We ran PBE+U on Cs2KVF6 (R-3m, No. 166) and found that its net magnetization is 0.2 Bohr magnetons per atom. When BiSbTe3 (R3m, No. 160) (-1.5% (0001) biaxial strain) is calculated with PBE+D3(BJ), the volume per atom is 32 A^3/atom. When wurtzite AlSb (P63mc) is calculated with GGA-PBE (remark: without LO-TO splitting), the highest Γ-point phonon frequency is 311 cm⁻¹. In experiments on AlSb (F-43m), the highest zone-centre phonon is 319 cm⁻¹ (infrared reststrahlen reflectivity). We ran GGA-PBE on LaCo2As2 (I4/mmm, No. 139) (remark: doubtful: it includes the strain energy of another functional's geometry) and found that its E_form is -0.7 eV/atom.